Calculated properties

PBEsol run on YScGa4N6 (Cm) finished: volume = 12.7 Å³/atom
PBE run on Au3Cu2Ag3 (P-4m2), +1.5% biaxial strain in the (001) plane finished: volume = 16.6 Å³/atom
SevenNet-0 (machine-learned potential) run on titanium orthosilicate (Cmmm) finished: volume = 9.3 Å³/atom
SevenNet-0 (machine-learned potential) run on stannic sulfide (I-42d) (remark: doubtful: it relaxed to a cell whose proportions differ from the given one's by over 8%) finished: volume = 30.7 Å³/atom
PBE+D3(BJ) run on WMoS3Se (P3m1), -0.8% biaxial strain in the (0001) plane finished: volume = 17.7 Å³/atom
PBEsol run on 14H-SiC (P3m1), +1.6% biaxial strain in the (0001) plane finished: volume = 10.7 Å³/atom; vs expt.: unstrained SiC (P3m1): volume 10.35 Å³/atom (diffraction)
Stillinger-Weber (force field) run on Hg4ZnTe5 (I-4m2) finished: volume = 32.5 Å³/atom
PBEsol run on La2PtAgGe2 (P-6m2) finished: volume = 22.3 Å³/atom
PBE run on Pt2ZnAg (P4/mmm), -1% biaxial strain in the (001) plane finished: volume = 15.6 Å³/atom
WC run on HfNiSi2 (P4/mmm) finished: volume = 13.9 Å³/atom
r2SCAN run on WAl (Cmmm) finished: volume = 15.2 Å³/atom
PET-MAD-S 1.6 (machine-learned potential) run on ScTaSbP (P-6m2), +2.4% uniaxial strain along [0001] finished: volume = 20.2 Å³/atom
PET-MAD-S 1.6+D3(BJ) (machine-learned potential) run on Be4I5Br3 (P1), -1.5% biaxial strain in the (001) plane finished: volume = 31.0 Å³/atom
PET-OMat-S (machine-learned potential) run on cubic BaMoO3 finished: volume = 14.2 Å³/atom
PBEsol run on GeSiO4 (C2), at 3 GPa finished: volume = 13.9 Å³/atom
PBE run on LaAgBiSb (P4/nmm) finished: volume = 27.9 Å³/atom
PBEsol run on TiSn3S8 (R-3m), +1% uniaxial strain along [1-100] finished: volume = 22.3 Å³/atom
PET-OMat-S (machine-learned potential) run on MnFe2Ni9 (P-3m1), +3% biaxial strain in the (0001) plane finished: volume = 11.6 Å³/atom
rVV10 run on gallium mononitride (P63/mmc), at 4.5 GPa finished: volume = 14.2 Å³/atom; vs expt.: GaN (P63mc) at ambient pressure: volume 11.52 Å³/atom (diffraction)
r2SCAN run on Y2Sc2AlInSb6 (P2/m) finished: volume = 27.4 Å³/atom
SevenNet-0 (machine-learned potential) run on Y3ScSi6N8O6 (Cm), +1% uniaxial strain along [100] finished: volume = 12.0 Å³/atom
PBE+D3(BJ) run on Cu4OS (P-43m), -2% uniaxial strain along [111] finished: volume = 16.1 Å³/atom
PET-MAD-S 1.6 (machine-learned potential) run on laffittite (AgHgAsS3), -1.5% biaxial strain in the (001) plane finished: volume = 22.5 Å³/atom; vs expt.: unstrained AgHgAsS3 (Cc): volume 21.86 Å³/atom (diffraction)
r2SCAN run on Pd4Se3S5 (R3), +2% biaxial strain in the (10-10) plane finished: volume = 18.7 Å³/atom